DFT results

In8 O8 S1 Te3 [P4/mmm, tetragonal]; r2SCAN meta-GGA; electronic density of states near the Fermi level (within about 0.4 eV) 0.162 states/eV per atom
Al1 In2 P2 Sb1 [I-4m2, tetragonal], +1.5% biaxial strain in the (001) plane, other dimensions held; DFT-LDA; min. optical phonon freq. at Γ (imag. as negative) 46.80 1/cm
CoRh2O4 [Fd-3m]; PBEsol+U; maximum atom-resolved spin moment 2.641 μ_B [measured: ordered moment 3.11 μB (cubic spinel, for Co, 4 K, neutron powder diffraction)]
LaAgO2 (lanthanum silver oxide) [P-6m2, hexagonal], -4.5% biaxial strain in the (0001) plane, other dimensions held; PET-OMat-S (machine-learned potential); E(ε) − E(0) 46.68 meV/atom; average in-plane stress (σxx + σyy)/2 (tensile > 0) -10.37 GPa
kappa-Fe3AlC, +0.75% uniaxial strain along [001]; DFT (PBEsol); D_calc 6.670 g/cm^3; ⟨dNN⟩ 2.011 Å; distance from carbon to the closest atom in its first coordination shell 1.854 Å; largest C–ligand distance in the first coordination shell 1.870 Å; average Poisson strain -0.135 %
Ge1 Pb4 Sn3 [Cm, monoclinic]; WC; theoretical electronic band gap 0.0 eV
intermetallic MnFe2Ni3 [Pmma, orthorhombic]; PET-OMat-S (machine-learned potential) (remark: without LO-TO splitting); highest Γ-point phonon frequency 288 1/cm
intermetallic CeZrNi4 [F-43m, cubic]; PET-OMat-S (machine-learned potential) (remark: without LO-TO splitting); highest Γ-point phonon frequency 289 1/cm
Cs2 F2 H2 Mg1 [I4/mmm, tetragonal], +1.5% uniaxial strain along [001]; DFT (PBEsol); theoretical electronic band gap 3.6 eV
Cu2 I1 N1 [C2, monoclinic]; PBE+D3(BJ); electronic density of states near the Fermi level (within about 0.2 eV) 0.673 states/eV per atom; average vF 3.331 10⁵ m/s
Pb2 S1 Se1 [Pmm2, orthorhombic]; GW (G₀W₀@PBE); theoretical lowest direct bandgap 0.910 eV [measured: PbS0.5Se0.5 (alloy, Fm-3m): band gap 0.33 eV (300 K)]
ZrTaWSi6 (zirconium tantalum tungsten silicide) [P2, monoclinic], -1.5% uniaxial strain along [010]; PET-MAD-S 1.6 (machine-learned potential); volume per atom 14 Å³/atom
Co3PdSi4 (cobalt palladium silicide) [R3, rhombohedral], on the lattice of Co3NiSi4; DFT (PBE); electronic density of states near the Fermi level (within about 0.2 eV) 0.406 states/eV per atom
PbCuTiO4 (lead copper titanium oxide) [I4mm, tetragonal]; DFT (PBE); formation energy per atom -1.5 eV/atom
CoPt2Si6 [I4/mmm], on the lattice of CoNi2Si6; DFT (PBE); ⟨dNN⟩ 2.309 Å; mean bond length between the Pt site and its 8 nearest neighbours 2.380 Å
GaTe (gallium telluride), 2D sheet, +0.5% biaxial strain in its plane; DFT-LDA; theoretical electronic band gap 1.5 eV
HfSiO4 [P-3m1], at 2 GPa; DFT (PBEsol); volume per atom 22 Å³/atom [measured: HfSiO4 (I41/amd) at ambient pressure: volume 10.73 Å³/atom (diffraction)]
intermetallic Fe6ZnSn [P2/m, monoclinic]; DFT (PBE); net magnetization 1.8 μB per atom
Ge7 Si1 [Pmm2, orthorhombic]; MACE-MPA-0 (machine-learned potential); volume per atom 23 Å³/atom
Mg2 S1 Se1 [R-3m, rhombohedral]; DFT (PBEsol); orientationally averaged effective hole mass (harmonic average) 0.399 m_0
ErCrSi3 (erbium chromium silicide) [P6_3/mmc, hexagonal]; DFT (PBE); formation energy per atom -0.4 eV/atom
Ge1 O4 Sn1 [Cmmm, orthorhombic], +3% uniaxial strain along [001], other dimensions held; DFT (PBEsol); theoretical electronic band gap 0.5 eV
PdNiGe2 (palladium nickel germanide) [Pmn2_1, orthorhombic], +3% uniaxial strain along [010]; DFT (PBE); length of lattice vector a 3.428 Å; lattice constant b 5.847 Å; cell parameter along the c axis 6.115 Å; D_calc 8.411 g/cm^3; ⟨dNN⟩ 2.443 Å; distance from nickel to the closest atom in its first coordination shell 2.439 Å
HfSnSe4 (hafnium tin selenide), 2D sheet, on the lattice of HfSnS4; RPBE (remark: doubtful); electronic density of states near the Fermi level (within about 0.2 eV) 0.188 states/eV per atom